Crystal, Space group, System, Theory, Theoretical bandgap energy [eV], experiment
tetragonal Ni6AlS2, I4mm, -, MS1, 0.00, -
tetragonal MoPt2Cd, P4/mmm, -, DFT (LDA), 0.00, -
Sc2InGa2N5, P-1, P-1 order with 56% unlike pairs, AM05, 1.86, -
Mg3Pd4Ga2, P-3m1, +2.4% biaxial strain in the (0001) plane, DFT-PBEsol, 0.00, -
NbZrInAl, P4mm, -, DFT (LDA), 0.00, -
wurtzite-stannite MgCu2SiS4, -, -0.5% biaxial strain in the (001) plane, DFT (r2SCAN), 2.28, "unstrained MgCu2SiS4 (orthorhombic, Pmn21): band gap = 3.2 eV"
InAlSbAs, P3m1, -, SCAN, 0.21, -
ScCo2Ga2, I4/mmm, -, hybrid DFT (HSE06), 0.00, -
RbLiSe, P4/nmm, -, PBE0@PBE, 4.10, -
tetragonal MnFe3Ni12, P4/mmm, -, hybrid DFT (HSE06), 0.00, -
antiperovskite Co3CuN, -, -, rSCAN, 0.00, -
trigonal Pb3Zn3Se5Te, P3m1, -, hybrid DFT (HSE06), 0.84, -
cubic KAt, Fm-3m, -, hybrid DFT (HSE06), 3.88, -
cubic Hf2Pt6C, Fm-3m, -, vdW-DF3-opt2, 0.00, -
trigonal TiCo2PtSi5, P3m1, -, MS-PBEl, 0.00, -
rhombohedral Y5C, R-3m, -1.2% uniaxial strain along [1-100], DFT-PBEsol, 0.00, -
trigonal SnTiS3Te, P3m1, -, hybrid DFT (HSE06), 0.00, -
monoclinic C16H12O2, P21, -, rVV10, 2.68, -
tetragonal YHf2Al4, I4/mmm, -, hybrid DFT (HSE06), 0.00, -
rhombohedral Pb2Se3, R-3c, -1% biaxial strain in the (0001) plane, r²SCAN+rVV10, 0.00, -
trigonal Mn2Rh3Ge, P-3m1, at 9 GPa, hybrid DFT (HSE06), 0.00, -
Ti2PtS6, P-3m1, on the lattice of Hf2PtS6, LDA (VWN), 0.21, -
Sn3Cd3STe5, Cm, -, DFT-PBEsol, 0.00, -
Ag8In3Sn, R3m, +3% uniaxial strain along [0001], hybrid DFT (HSE06), 0.00, -
monoclinic RbVS2O8, C2/m, -, DFT-PBEsol, 0.00, -
cubic Cs2KRhF6, Fm-3m, -, TPSSh, 3.77, -
tetragonal Mn2RuAuSb2, P-4m2, -, hybrid DFT (HSE06), 0.00, -
rhombohedral GeBiTe3, R-3, on the lattice of SiBiTe3, B1WC, 1.09, -
monoclinic AlGaO3, C2/c, -0.8% biaxial strain in the (001) plane, DFT (r2SCAN), 3.77, "AlGaO3 (alloy, R-3c): band gap = 6.45 eV (film, XPS energy-loss onset)"
trigonal Ba3SrTaNbO9, P3m1, +2% biaxial strain in the (0001) plane, DFT (r2SCAN), 3.43, -
tetragonal Co4Al3Ga, P4/mmm, at 10 GPa, hybrid DFT (HSE06), 0.00, -
Ba2LaRuO6, R-3, "+1.6% uniaxial strain along [1-100], other dimensions held", hybrid DFT (HSE06), 2.23, -